Compound	Space group	Case	Theory	Remark	Volume [Å³ per atom]	experiment
C₄H₁₀Br₂CuN₁₀	P-1, no. 2	P = 8 GPa	r²SCAN+D3(BJ)	-	9	C4H10Br2CuN10 (P-1) at ambient pressure: volume 11.06 Å³/atom (295 K, diffraction)
Au3Cu	Pmmn	-	HSE06	-	16	Au3Cu (Pm-3m): volume 15.76 Å³/atom (diffraction)
Ti₅Pb	Cmmm, no. 65	-	r2SCAN	-	18	-
C₃H₅NS₂	P-1, no. 2	-	r²SCAN+D3(BJ)	-	11	volume 11.34 Å³/atom (120 K, diffraction)
Ba₆Zn₅O₁₅	R32, no. 155	-	r2SCAN	-	15	-
ordered ZnS₀.₅Se₀.₅	Pmmn, no. 59	-	MACE-MPA-0 (machine-learned potential)	-	18	-
TiV₄Mo	F-43m, no. 216	-	HSE06	-	14	-
Sr4ZnCdPb4O2S12	P-4	-	HSE12s	-	26	-
SrCuGe	P6₃/mmc, no. 194	-	vdW-DF-C09	-	23	-
MgCd₂Hg₂Te₅	Imm2, no. 44	+1.5% isotropic strain within the (001) plane	r2SCAN	-	35	-
InCu₅Sn₂	Pmm2, no. 25	-	SevenNet-l3i5 (machine-learned potential)	-	17	-
Mo₂Pt₂Se₅Te₃	P3m1, no. 156	-	rVV10	-	24	-
Zr₂TlN MAX phase	-	-	SevenNet-0 (machine-learned potential)	-	18	-
C6H4Br2S	P21/c	-	HSE06+D3	-	15	volume 14.62 Å³/atom (173 K, diffraction)
Si₃N	Cmmm, no. 65	P = 3 GPa	r²SCAN+rVV10	-	25	-
Sn₄B₂TeSe	P-6m2, no. 187	-	PBEsol	-	20	-
NiGeO₃	R-3, no. 148	-	PBEsol	-	10	-
NaBrF₂	R-3m, no. 166	-	rMS-RPBEl	-	21	-
MgGeAl₂In₂S₈	Cm, no. 8	-	r2SCAN	-	21	-
V₃FeCP₂	P-62m, no. 189	-	PBE	-	11	-
Pb3Cd2S5	I4/mmm	-	LDA	-	23	-
Cu3Ag	I4/mmm	-	HSE06	-	13	-
Ba2SeTe	P4/nmm	-	PBEsol	-	44	-
Zr₃NbSi₂	Cmcm, no. 63	-	PBEsol	-	18	-
Rh₅PtNi₄	P3m1, no. 156	-1.2% uniaxial deformation along [0001]	r2SCAN	doubtful	13	-
Co₃Ni₅	P4/mmm, no. 123	-	PBEsol	-	10	-
Sc₂Au₂Ag₃	C2/m, no. 12	-	PET-MAD-S 1.6 (machine-learned potential)	-	18	-
Mg₃Nb₆O₁₁	P-3m1, no. 164	+0.75% isotropic strain within the (10-10) plane	PET-OMat-S (machine-learned potential)	-	12	unstrained Mg3Nb6O11 (P-3m1): volume 11.80 Å³/atom (diffraction)
BaAlBr6	Fm-3m	at 6 GPa	AM05	-	37	-
SnGeSi4C4	Cm	-	PET-OMAD-S (machine-learned potential)	-	13	-
Y₈Te₃	C2/m, no. 12	+2% isotropic strain within the (100) plane	r2SCAN	-	31	-
ordered Sr₀.₅Ca₀.₅P₂	C2, no. 5	P = 1 GPa	PET-OMat-S (machine-learned potential)	doubtful: it relaxed to a cell whose proportions differ from the given one's by over 8%	22	-